First-principles data

Within MACE-MPA-0 (machine-learned potential), PdRuCo8 [P2/c] (2 + 2 superlattice) is found to have a volume per atom of 11.8 Å³/atom.
MgZnCd$_{2}$O$_{4}$ [Pmma, #51] ((2+2) SL) was studied in SevenNet-0 (machine-learned potential), where its volume per atom equals 12.2 Å³/atom.
TiTaW [Imma] was studied in EAM (force field), where its volume per atom equals 18.1 Å³/atom.
InBPSb [P3m1] was studied in LDA, where its volume per atom equals 21.0 Å³/atom.
Within PET-OMat-S (machine-learned potential), SrPd$_{2}$Ge$_{2}$ [I4/mmm, #139] is found to have a volume per atom of 20.5 Å³/atom.
Within PET-MAD-S 1.6 (machine-learned potential), LaPd$_{2}$Sb$_{2}$ [P4/nmm, #129] is found to have a volume per atom of 22.9 Å³/atom.
Within MACE-MPA-0 (machine-learned potential), K$_{2}$La$_{2}$BiSb [Imm2, #44] ((1+1) SL) is found to have a volume per atom of 36.3 Å³/atom.
orthorhombic rhodium silicide was studied in r2SCAN, where its volume per atom equals 13.7 Å³/atom. In the lab, RhSi (P21/c) shows a volume of 13.04 Å³/atom (diffraction).